Simulation summary

In experiments on CuBiS2 (Pnma), the band gap is 1.65 eV. Within HISS, CuBiS<sub>2</sub> (#166) is found to have a calculated smallest direct gap of 2.765 eV.
In<sub>2</sub>Al<sub>2</sub>AsSb<sub>3</sub> (#25) (constrained to the In<sub>2</sub>Ga<sub>2</sub>AsSb<sub>3</sub> lattice) was studied in PBEsol, where its calculated smallest direct gap equals 0.332 eV.
In4PAsSb2 (Pmm2) (at 6 GPa) was studied in r2SCANh, where its calculated smallest direct gap equals 0.971 eV.
In the lab, PbSnO3 (Fd-3m) shows a band gap of 2.8 eV (powder, UV-vis diffuse reflectance). PbSnO<sub>3</sub> (lead metastannate) (#62) was studied in DD-r2SCANH, where its calculated smallest direct gap equals 3.557 eV.
In experiments on unstrained RuSi (P213), the band gap is 0.31 eV (activated resistivity). FeSi-type ruthenium monosilicide (ε_[110] = -0.5%, uniaxial) was studied in HSE06, where its calculated smallest direct gap equals 0.872 eV, its energy relative to the unstrained cell equals 0.347 meV/atom and its uniaxial stress, positive in tension equals -1.738 GPa.
Within WC, Na2LaBiS4 (P2/m) is found to have a calculated smallest direct gap of 2.109 eV.
Sc2InAlN4 (P2/m) was studied in DD-RSH-CAM, where its calculated smallest direct gap equals 2.952 eV.
Within DSH, InGa<sub>2</sub>P<sub>3</sub> (#36) (+2.4% biaxial strain parallel to (100), zero out-of-plane strain) is found to have a calculated smallest direct gap of 1.833 eV.
In the lab, unstrained BaTiO3 (P4mm) shows a smallest direct gap of 3.05 eV (298 K, optical absorption). Within ωB97X, rhombohedral barium titanate (#160) (uniaxially strained by -2.4% along [1-100], zero transverse strain) is found to have a calculated smallest direct gap of 8.726 eV.
Within MN12-SX, Ba<sub>2</sub>CdO<sub>3</sub> (#71) is found to have a calculated smallest direct gap of 3.267 eV.
Within GW (G0W0 from PBE), BeZnS<sub>2</sub> (#115) (P = 6 GPa) is found to have a calculated smallest direct gap of 4.309 eV.
Within HSE06, KMg<sub>2</sub>Cd<sub>2</sub>P<sub>3</sub> (#166) (constrained to the KMg<sub>2</sub>Cd<sub>2</sub>As<sub>3</sub> lattice) is found to have a calculated smallest direct gap of 1.174 eV.
GaAlN<sub>2</sub> (#123) (under biaxial strain of +1% in the (100) plane) was studied in HSE06, where its calculated smallest direct gap equals 3.481 eV.
Within r2SCAN, Ga<sub>2</sub>NP (#115) is found to have a calculated smallest direct gap of 0.929 eV.
Within SCAN0, Cd2HgS2Te (Imm2) is found to have a calculated smallest direct gap of 1.512 eV.
Within r2SCAN, BaPb<sub>3</sub>S<sub>4</sub> (#65) (uniaxially strained by +1.6% along [010], zero transverse strain) is found to have a calculated smallest direct gap of 1.264 eV.
CaBePH (#156) was studied in HSE06, where its calculated smallest direct gap equals 3.072 eV.
Within HSE06, SrP3 (C2/m) is found to have a calculated smallest direct gap of 1.525 eV.
Within HSE06+D3, PNO2F6 (C2/m) (at 3 GPa) is found to have a calculated smallest direct gap of 6.024 eV.
Within evGW0@r2SCAN, triclinic Tl2SeSO5 (P1, #1) (on the lattice of Cs2SeSO5) is found to have a calculated smallest direct gap of 5.956 eV.
Within DD-r2SCANH, ScCd3AlO6 (R3m) (on the lattice of ScZn3AlO6) is found to have a calculated smallest direct gap of 3.410 eV.
Ba<sub>3</sub>SrAg<sub>4</sub>Se<sub>6</sub> (#8) (-1.5% biaxial strain parallel to (100), zero out-of-plane strain) was studied in B3PW91, where its calculated smallest direct gap equals 2.364 eV.
BeZn3Te4 (P-43m) (-0.75% biaxial strain in the (111) plane) was studied in HSE06, where its calculated smallest direct gap equals 2.759 eV.
NaBaAgPbSe<sub>4</sub> (#82) was studied in HISS, where its calculated smallest direct gap equals 1.685 eV and its hole mass (harmonic mean over directions) equals 0.981 m_e.